Task: estimate the RPBE+D3 result for cubic zinc selenide.
Answer: volume 22.9 A^3/atom
As measured, ZnSe (F-43m) has a volume of 22.55 Å³/atom (diffraction).

Task: estimate the DFT (LDA) result for GaAlO3 [#160] ((0001)-plane biaxial strain: -0.5%) (remark: doubtful: it relaxed to a cell whose proportions differ from the given one's by over 8%).
Answer: hole effective mass mh* harmonically averaged over directions 0.771 m0, E_strained − E_unstrained 0.954 meV atom⁻¹ and average in-plane stress (tensile positive) -2.684 GPa

Q: What does DFT (r2SCAN) give for BaAu5 [P6/mmm]?
A: The formation enthalpy is -0.49 eV per atom.

Task: estimate the revPBE result for WSiC2 [#186] (remark: doubtful: it includes the strain energy of another functional's geometry).
Answer: formation enthalpy 0.27 eV per atom

Task: estimate the PBE+D3 result for B1 barium sulfide ((110)-plane biaxial strain: -2.4%).
Answer: E_strained − E_unstrained 10.25 meV atom⁻¹ and average in-plane stress (tensile positive) -2.121 GPa

Task: estimate the DFT-PBEsol result for alpha-ThSi2-type lanthanum disilicide.
Answer: C33 138.8 GPa, C44 45.75 GPa, νH 0.303, vL (polycrystal) 5.192 km s⁻¹, transverse elastic wave velocity in the polycrystal 2.761 km s⁻¹ and θD^el 332.8 K
Experimentally, it has a Debye temperature of 425 K (ThSi2 type, polycrystal, resistivity, Bloch-Grüneisen fit, 1.2-300 K).

Task: estimate the PET-OMAD-S (machine-learned potential) result for Ti3AlGe [#221] (remark: without LO-TO splitting).
Answer: ω_max(Γ) 495 cm⁻¹

Task: estimate the DFT-PBEsol result for BaCa2As2 [P-3m1].
Answer: ρ 3.823 g/cm^3, average nearest-neighbor distance 3.022 Å, cell parameter a 4.838 Å, lattice constant c 7.869 Å and average Ca-site bond length (4 nearest neighbors) 2.948 Å